Simulation summary

USi3 (space group Pm-3m) | PBE0 | lattice constant a 4.016 Å; vs measured: a = 4.035 Å (Cu3Au type)
alpha-NaFeO2-type KBiSe2 | revTPSS | calculated least direct gap 1.64 eV; vs measured: KBiSe2 (alloy, Fm-3m): band gap = 0.84 eV (diffuse reflectance)
B20 cobalt monosilicide | HSEsol | net moment 0.0 μB/atom
LuFe2O4 (space group R-3m) | vdW-DF3-opt2 | volume 12 Å³/atom; vs measured: volume = 12.34 Å³/atom (diffraction)
calcite CaCO3 (space group R-3c) | HSE06+D3 | elastic constant C33 91.1 GPa | elastic constant C44 37.4 GPa | elastic constant C66 49.0 GPa; vs measured: C33 = 85.57 GPa (calcite, single crystal, 300 K), C44 = 34.2 GPa (calcite, single crystal, 298 K), C66 = 43.3 GPa (calcite, single crystal)
YNiSi3 (space group Cmmm) | LDA | volume 16 Å³/atom; vs measured: YNiSi3 (Amm2): volume = 16.59 Å³/atom (diffraction)
CeIn3 (space group Pm-3m) | HSE06+D3 | volume 25 Å³/atom; vs measured: volume = 25.80 Å³/atom (diffraction)
tin tetrafluoride (SnF4) (space group I4/mmm) | rev-vdW-DF2 | volume 14 Å³/atom; vs measured: volume = 13.01 Å³/atom (diffraction)